Simulation summary

AM05 gives trigonal Sc<sub>3</sub>Te<sub>2</sub>Se (space group #164) a computed band gap of 0.00 eV.
AM05 gives cubic VAg<sub>3</sub>Te<sub>4</sub> (space group #215) (remark: doubtful) an electron effective mass of 2.70 electron masses.
PBEsol predicts that InAlBAs3 (space group Cm) has a shear modulus (Hill average) of 44.73 GPa, a Young's modulus (Hill average) of 112.8 GPa, a Poisson's ratio (Hill average) of 0.260, a Vickers hardness (empirical estimate) of 6.754 GPa and a longitudinal speed of sound in a polycrystal of 5.246 km/s.
PBEsol on HSE06 bands+SOC predicts that tetragonal Al<sub>2</sub>GaP<sub>2</sub>Sb (space group #119) has a hole mobility at 300 K (in the basal plane) of 720.8 cm²/(V s), a hole mobility at 300 K (along c) of 335.5 cm²/(V s), a hole mobility at 300 K (along the stress) of 335.5 cm²/(V s) and a hole mobility at 300 K (across the stress, on average) of 720.8 cm²/(V s).
r2SCAN predicts that hcp cadmium metal (-2.25% [11-20] uniaxial strain, lateral dimensions fixed) has a mean distance to the nearest neighbour of 2.910 Å and a shortest distance from Cd to its first shell of neighbours of 2.910 Å.
WC predicts that trigonal InHfTaC (space group #164) has a density of states within about 0.2 eV of the Fermi level of 0.271 states/eV per atom.
LDA predicts that Zr2AgGa (space group P4/mmm) has a density of states within about 0.2 eV of the Fermi level of 0.811 states/eV per atom and a mean Fermi velocity of 4.117 10⁵ m/s.
mTASK gives orthorhombic TlKS<sub>3</sub> (space group #36) (applied [001]–[010] shear of +1.12%) a computed band gap of 2.10 eV.
r2SCAN predicts that hexagonal Ca<sub>2</sub>NI (space group #194) (ε<sub>biax</sub> = +3% in the (10-10) plane, all other strains zero) has an energy relative to the unstrained cell of 15.43 meV/atom and a mean in-plane stress, positive in tension of 3.360 GPa.
r2SCAN+SOC predicts that Zr4CdGa (space group I422) (-1% uniaxial strain along [110]) has a volume of 21.3 Å³ per atom.
r2SCAN gives tetragonal Sn<sub>5</sub>Se<sub>4</sub>Te (space group #139) a density of 6.081 g/cm³, a mean distance to the nearest neighbour of 3.002 Å, a lattice constant a of 4.315 Å, a lattice constant c of 30.42 Å and a mean distance from the Sn site to its 6 nearest neighbours of 3.049 Å.
rVV10 gives monoclinic W<sub>4</sub>SeTe<sub>7</sub> (space group #8) (ε_[001] = -1.6%, uniaxial) (remark: without LO-TO splitting) a highest zone-center phonon of 248 cm⁻¹.
PBEsol gives trigonal Co<sub>2</sub>ZrLaSi<sub>2</sub> (space group #164) a lowest optical phonon at the zone centre (negative if imaginary) of 91.11 cm⁻¹.
r2SCAN+SOC predicts that orthorhombic ZnCd<sub>3</sub>STe<sub>3</sub> (space group #38) has a volume of 30.9 Å³ per atom.
PBEsol gives VRh2Ni (space group P4/mmm) a density of states within about 0.2 eV of the Fermi level of 0.972 states/eV per atom, a mean Fermi velocity of 2.657 10⁵ m/s, a shear modulus (Hill average) of 136.6 GPa, a Young's modulus (Hill average) of 350.7 GPa, an elastic constant C11 of 402.6 GPa and an elastic constant C12 of 204.4 GPa.
HSEsol gives Na3Tl2Br5 (space group C2/m) a hole mass (harmonic mean over directions) of 0.889 m_e.
LDA predicts that rhombohedral Zn<sub>3</sub>HgCd<sub>3</sub>Se<sub>7</sub> (space group #160) has a volume of 25.1 Å³ per atom.
PBEsol predicts that RbAgS (space group P4/nmm) has a bulk modulus of 31 GPa.
Experiment gives Bi2OS2 (P4/nmm) a band gap of 0.99 eV (tetragonal layered, CeOBiS2 type, powder, diffuse reflectance). HSE06+D3(BJ) gives tetragonal Bi<sub>2</sub>OS<sub>2</sub> (space group #129) a computed band gap of 1.38 eV.
PET-OMat-S (machine-learned potential) predicts that monoclinic Ag<sub>4</sub>SrBa<sub>3</sub>Se<sub>6</sub> (space group #8) has a volume of 28.5 Å³ per atom.
LDA gives cubic Sc<sub>4</sub>PSe<sub>3</sub> (space group #221) (-2% isotropic strain within the (111) plane) a volume of 18.4 Å³ per atom.
MS1 predicts that tetragonal Al<sub>2</sub>S<sub>2</sub>Te (space group #109) has a volume of 26.3 Å³ per atom.
LDA predicts that tetragonal Tl<sub>2</sub>ZnSe<sub>4</sub> (space group #82) has a formation energy of -0.29 eV per atom.
GAM gives tetragonal LiCsI<sub>2</sub> (space group #129) (ε_[001] = +3%, uniaxial) a mean electronic relative permittivity of 2.984, a long-wavelength refractive index (mean over directions) of 1.727 and a birefringence (extraordinary less ordinary index) of -0.040.